DFT results

[r2SCAN] RhCu3Al6 (P3m1, No. 156): density of states within about 0.2 eV of the Fermi level = 0.163 states/eV per atom, shear modulus (Hill average) = 86.23 GPa, Young's modulus (Hill average) = 210.9 GPa, elastic constant C11 = 235.9 GPa, elastic constant C12 = 80.92 GPa, elastic constant C13 = 50.00 GPa
[vdW-DF3-opt1] Li3BiTe4 (I4/mmm, No. 139): density of states within about 0.2 eV of the Fermi level = 0.930 states/eV per atom
[AM05] ZnAl2B6 (P6/mmm, No. 191), keeping the MgAl2B6 lattice: density of states within about 0.2 eV of the Fermi level = 0.106 states/eV per atom
[SCAN+rVV10] TiTa6Nb2 (P-3m1): density of states within about 0.2 eV of the Fermi level = 1.308 states/eV per atom
[HSE06] Hf6NO (R-3, No. 148), pressure: 3 GPa: density of states within about 0.2 eV of the Fermi level = 0.296 states/eV per atom
[v2-sregTM] Co3Pt2Pd2Ni (P-4m2): density of states within about 0.2 eV of the Fermi level = 1.011 states/eV per atom, spin polarisation near the Fermi level = -64.16 %, largest spin moment on one atom = 2.070 μB
[r2SCAN] Ba5AgZn4 (P4/mmm, No. 123): density of states within about 0.2 eV of the Fermi level = 0.885 states/eV per atom, shear modulus (Hill average) = 13.50 GPa, Young's modulus (Hill average) = 33.94 GPa, elastic constant C11 = 37.28 GPa, elastic constant C12 = 15.80 GPa, elastic constant C13 = 16.57 GPa
[r2SCAN] Y4AsN2Se (P2/m, No. 10): density of states within about 0.2 eV of the Fermi level = 0.241 states/eV per atom, shear modulus (Hill average) = 74.40 GPa, Young's modulus (Hill average) = 183.8 GPa, Poisson's ratio (Hill average) = 0.235, longitudinal speed of sound in a polycrystal = 6.050 km/s, transverse speed of sound in a polycrystal = 3.560 km/s
[r2SCAN] Au4Ga (I-42m, No. 121): density of states within about 0.2 eV of the Fermi level = 0.362 states/eV per atom
[PBEsol] MnGa4 (Im-3m), -1% biaxial strain in the (110) plane (remark: not the ground state): density of states within about 0.2 eV of the Fermi level = 0.444 states/eV per atom, spin polarisation near the Fermi level = 43.74 %, largest spin moment on one atom = 0.566 μB, magnetocrystalline anisotropy (positive for an easy axis) = 0.000 meV/atom, magnetocrystalline anisotropy per volume (positive for an easy axis) = -0.002 MJ/m³, orbital moment of the most magnetic element = -0.005 μB; vs experiment: MnGa4 (Im-3m): ordered moment = 0.8 μB (for Mn, at 1.5 K, by neutron powder diffraction, on a polycrystal)
[r2SCAN] Sr2LiAl7 (P-4m2, No. 115) (remark: doubtful): density of states within about 0.2 eV of the Fermi level = 0.313 states/eV per atom
[HSE06] Rh3NiAl6 (Amm2), at 12 GPa: density of states within about 0.2 eV of the Fermi level = 0.332 states/eV per atom
[r2SCAN] Nb4W5 (I4/mmm, No. 139), ε_[110] = +3.6%, uniaxial: density of states within about 0.2 eV of the Fermi level = 0.563 states/eV per atom, energy relative to the unstrained cell = 13.23 meV/atom, uniaxial stress, positive in tension = 7.470 GPa
[r2SCAN] Fe6Ga2N (P4/mmm), +2.4% biaxial strain in the (001) plane: density of states within about 0.2 eV of the Fermi level = 0.661 states/eV per atom, spin polarisation near the Fermi level = -53.53 %, largest spin moment on one atom = 2.718 μB
[PBEsol] Sn3Si2 (R-3m, No. 166), +2% isotropic strain within the (0001) plane: density of states within about 0.2 eV of the Fermi level = 0.046 states/eV per atom, energy relative to the unstrained cell = 8.205 meV/atom, mean in-plane stress, positive in tension = 2.264 GPa
[TPSS] BiO2 (I41/amd, No. 141): density of states within about 0.2 eV of the Fermi level = 0.258 states/eV per atom
[SCAN+rVV10] CaCoRuGe2 (I-4m2, No. 119), ε_[001] = +2.4%, uniaxial: density of states within about 0.2 eV of the Fermi level = 0.576 states/eV per atom
[SCAN] BaZrPd2Sb2 (P-3m1, No. 164), (0001)-plane biaxial strain: +3%, cell clamped out of plane: density of states within about 0.2 eV of the Fermi level = 0.470 states/eV per atom
[PBEsol] Mn2FeCo (Amm2, No. 38), -0.5% isotropic strain within the (001) plane: density of states within about 0.2 eV of the Fermi level = 1.290 states/eV per atom, energy relative to the unstrained cell = 0.974 meV/atom, mean in-plane stress, positive in tension = -3.014 GPa
[HSE06] ZrNi7 (P-6m2, No. 187), keeping the NbNi7 lattice: density of states within about 0.2 eV of the Fermi level = 0.314 states/eV per atom, spin polarisation near the Fermi level = -25.91 %, largest spin moment on one atom = 1.023 μB
[r2SCAN] BaSn (P63/mmc, No. 194) (remark: doubtful): density of states within about 0.2 eV of the Fermi level = 0.937 states/eV per atom, mean Fermi velocity = 4.393 10⁵ m/s
[MS2] BaLaRu2O6 (P4/mmm, No. 123), keeping the BaLaFe2O6 lattice (remark: doubtful: the cells may be in different spin or electronic states, so their differences needn't come from the stated change): density of states within about 0.2 eV of the Fermi level = 0.804 states/eV per atom
[LDA] Ti5In4Al (P4/mmm, No. 123): density of states within about 0.2 eV of the Fermi level = 0.919 states/eV per atom
[r2SCAN] NiPdSi2 (Pmc21, No. 26) (remark: doubtful: the average over energy may be far from the value at the Fermi level itself, and can even change the other way): density of states within about 0.2 eV of the Fermi level = 0.235 states/eV per atom
[SCAN+rVV10] RuRhCo2Al4 (I4/mmm, No. 139): density of states within about 0.2 eV of the Fermi level = 0.237 states/eV per atom
[SOGGA] Cd3MgS3Se (P4/mmm, No. 123): density of states within about 0.2 eV of the Fermi level = 0.109 states/eV per atom
[HSE06] Mn2Fe2Pt3 (Imm2): density of states within about 0.2 eV of the Fermi level = 0.423 states/eV per atom, spin polarisation near the Fermi level = -22.86 %, largest spin moment on one atom = 3.814 μB
[BEEF-vdW] Ru2Rh2Co (R3m, No. 160): density of states within about 0.2 eV of the Fermi level = 1.247 states/eV per atom, spin polarisation near the Fermi level = -10.33 %, largest spin moment on one atom = 1.620 μB
[TM] Nb2WCo4Ag (Pmmm), on the lattice of Nb2WCo4Ni: density of states within about 0.2 eV of the Fermi level = 0.838 states/eV per atom
[MS0] CoPt (P-3m1), +0.5% biaxial strain in the (0001) plane: density of states within about 0.2 eV of the Fermi level = 0.606 states/eV per atom, mean Fermi velocity = 5.483 10⁵ m/s, spin polarisation near the Fermi level = -40.53 %, largest spin moment on one atom = 2.085 μB; vs experiment: unstrained CoPt (P4/mmm): ordered moment = 1.7 μB (powder, for Co, neutron diffraction)
[r²SCAN+SOC] MgLaAu2Zn2 (C2/m, No. 12): density of states within about 0.2 eV of the Fermi level = 0.557 states/eV per atom
[HSE06] CuInTe2 (R3m): density of states within about 0.2 eV of the Fermi level = 0.022 states/eV per atom